## tetragonal ordered Hf$_{0.5}$Zr$_{0.5}$N (space group P4/mmm, tetragonal), -2% biaxial strain in the (001) plane
PBEsol results
remark: without LO-TO splitting
maximum zone-center phonon frequency (no LO-TO splitting): 576 1/cm

## tetragonal CoNiSi$_4$ (space group P4/mmm, tetragonal), +1.5% biaxial strain in the (001) plane
PBEsol results
mean atomic volume: 12.8 Å³/atom

## orthorhombic ordered Ta$_{0.25}$Nb$_{0.75}$C (space group Pmmm, orthorhombic), +3% uniaxial strain along [001]
PBEsol results
mean atomic volume: 11.1 Å³/atom

## rhombohedral NbTiAl$_{10}$ (space group R$\bar{3}$, rhombohedral)
PET-OMAD-S (machine-learned potential) results
shear modulus (VRH average): 66.75 GPa
Young's modulus E in the Hill approximation: 162.0 GPa
c$_{11}$: 155.4 GPa
c$_{12}$: 46.43 GPa
c$_{13}$: 60.87 GPa
c$_{33}$: 213.4 GPa

## TiSSe, sheet, on the lattice of SnSSe
PBEsol results
E$_{vac}$ − E$_{CBM}$: 5.50 eV

## NiFe (space group P2/m)
PBE results
shortest center-to-vertex distance in the Ni coordination polyhedron: 2.488 Å
maximum distance from Ni to its first-shell neighbors: 2.552 Å

## orthorhombic ZrSiO$_4$ (space group Cmmm, orthorhombic)
GW (G0W0@PBE) results
calculated energy gap: 3.13 eV
measured: ZrSiO4 (phase not stated): band gap 6.5 eV (approximate)

## trigonal ordered In$_{0.5}$Al$_{0.5}$Sb (space group P3m1, trigonal)
PBE results
frequency of the lowest Γ-point optical mode (negative values denote imaginary frequencies): 38.07 1/cm

## cubic TlAlO$_2$ (space group Fd$\bar{3}$m, cubic)
HSE06@PBE results
calculated smallest direct gap: 3.754 eV

## monoclinic SnSi$_3$CGe$_3$ (space group Cm, monoclinic), -0.75% biaxial strain in the (010) plane
PBEsol results
lattice constant a: 12.46 Å
unit-cell parameter b: 3.804 Å
lattice constant c: 6.601 Å
theoretical density: 4.662 g/cm^3
mean distance to the closest neighbouring atom: 2.191 Å
shortest center-to-vertex distance in the Si coordination polyhedron: 1.890 Å

## bcc Fe (space group Im$\bar{3}$m, cubic)
revPBE results
density of states within about 0.2 eV of the Fermi energy: 0.975 states/eV per atom
average Fermi velocity: 3.844 10⁵ m/s
spin polarisation in the vicinity of the Fermi level: 44.81 %
shear modulus (VRH average): 75.76 GPa
Young's modulus E in the Hill approximation: 198.8 GPa
c$_{11}$: 255.4 GPa
measured: shear modulus 81 GPa (298 K), Young's modulus 210 GPa (99% Fe), C11 234 GPa (bcc, single crystal, 298 K)

## hcp Ru
LDA results
mean atomic volume: 13.1 Å³/atom
measured: volume 13.57 Å³/atom (diffraction)

## jacutingaite-type Pd$_2$HgSe$_3$
PBE results
formation energy: -0.30 eV per atom

## tetragonal KTiO$_3$ (space group P4mm, tetragonal)
PW91 results
mean atomic volume: 15.5 Å³/atom

## trigonal Zn$_3$STe$_2$ (space group P3m1, trigonal)
PBEsol results
bulk modulus K: 56 GPa

## AuPbO2 (space group P63/mmc)
MACE-MPA-0 (machine-learned potential) results
formation energy: -0.73 eV per atom

## orthorhombic GeS, -0.5% biaxial strain in the (100) plane
HSE06@PBE results
calculated energy gap: 1.51 eV
measured: unstrained GeS (orthorhombic, Pnma): band gap 1.65 eV (direct)

## trigonal GeSi$_5$ (space group P3m1, trigonal), +2% biaxial strain in the (0001) plane
PBE results
relative change in the (0001) interplanar spacing: -0.549 %

## cubic MgNi$_2$O$_4$ (space group Fd$\bar{3}$m, cubic)
PBEsol results
formation energy: -1.48 eV per atom

## Ag2YTe2F (space group Cmmm)
PBE results
density of states within about 0.2 eV of the Fermi energy: 0.217 states/eV per atom

## Y2Ni3P5 (space group Ibam)
PBE results
mean atomic volume: 15.1 Å³/atom

## rock-salt NaBr (space group Fm$\bar{3}$m, cubic), +1.5% biaxial strain in the (111) plane
PBE results
frequency of the lowest Γ-point optical mode (negative values denote imaginary frequencies): 117.6 1/cm
orientationally averaged electronic relative permittivity ε$_r$,∞: 2.817
n$_∞$ (orientational average): 1.678
double refraction (n$_e$ − n$_o$): 0.000
measured: unstrained NaBr (Fm-3m): electronic permittivity 2.59; unstrained NaBr (NaCl type, Fm-3m): refractive index 1.641 (at 589 nm, 291 K)

## cubic SrSnO$_3$
HSE06 results
calculated energy gap: 2.77 eV
measured: SrSnO3 (orthorhombic perovskite, Pnma): band gap 4.27 eV (indirect)

## rhombohedral ZnMnO$_3$ (space group R$\bar{3}$, rhombohedral)
PBEsol+U results
largest local magnetic moment (spin contribution): 2.843 μ_B